Calculated properties

Compound; Space group; measured; Method; Remark; Atomic volume [Å3/atom]
breithauptite (nickel monoantimonide); P63/mmc; volume 17.22 Å³/atom (diffraction); revPBE; -; 18
FeCo3; Fm-3m; -; DFT-PBE; -; 11
cubic aluminium antimonide; -; volume 28.86 Å³/atom (diffraction); DFT (r2SCAN); -; 30
zirconium silicon selenide (ZrSiSe); P4/nmm; volume 18.30 Å³/atom (diffraction); DFT (r2SCAN); -; 19
Cu2GeSe3; Cc; volume 21.48 Å³/atom (293 K, diffraction); DFT-PBEsol; -; 21
InLiAg6S4; I222; -; DFT-PBE; -; 25
ZnBeO2; I-42d; -; SevenNet-0 (machine-learned potential); -; 9
GaP; C2/m; GaP (F-43m): volume 20.24 Å³/atom (diffraction); DFT (r2SCAN); -; 20
D019 Co3W; -; volume 11.69 Å³/atom (diffraction); DFT-PBE; -; 12
Ta3NbAs6P2; Cm; -; MACE-MPA-0 (machine-learned potential); -; 18
ordered Sc0.5In0.5N; P4/mmm; -; PET-OMat-S (machine-learned potential); -; 12
Mg2Cd2HgSe5; C2; -; DFT-PBEsol; -; 27
CoNiSi2; Pmn21; -; DFT-PBEsol; -; 12
BaPb2Ti3O9; P3m1; -; DFT-PBE; -; 13
calcium triphosphide (CaP3); C2/m; -; PET-OMAD-S (machine-learned potential); -; 19
ordered Ga0.75Al0.25N; C2/m; -; r²SCAN+D4; -; 9
AlInO3; R3c; -; PET-MAD-S 1.6 (machine-learned potential); -; 10
Li2GeO3; Cmc21; volume 10.66 Å³/atom (diffraction); DFT (r2SCAN); -; 11
InGa2P3; Cmc21; -; GFN1-xTB (tight binding); -; 23
CdZn2Mg3S3Se3; Cm; -; DFT-PBEsol; -; 24
ordered Sn0.5Si0.5O2; Cmmm; -; vdW-DF; -; 11
Al4GeO8; C2/m; -; MACE-MPA-0+D3(BJ) (machine-learned potential); -; 10
zinc-blende mercury(II) telluride; -; volume 34.01 Å³/atom (diffraction); PET-OMat-S (machine-learned potential); -; 37
ordered NiGe0.5Si0.5; Pmn21; -; DFT-PBEsol; -; 12
Sn2CuAu; Pnnm; -; MACE-MPA-0 (machine-learned potential); -; 22
HfZrO4; P21; -; DFT-PBEsol; -; 11
YLa; P-6m2; -; PET-OMat-S (machine-learned potential); -; 35
MgZnO2; P4/mmm; -; PBEsol+D3(BJ); -; 9
CoNiRu; Imm2; -; PET-OMat-S (machine-learned potential); -; 12
HfTiNb2Ge8; C222; -; DFT-PBEsol; -; 16
ordered Cs0.5Rb0.5O3Cl; R3m; -; PBE+D3; doubtful: it relaxed to a cell whose proportions differ from the given one's by over 8%; 19
B20 NiSi; P213; NiSi (Pnma): volume 12.09 Å³/atom (diffraction); PET-OMat-S (machine-learned potential); -; 11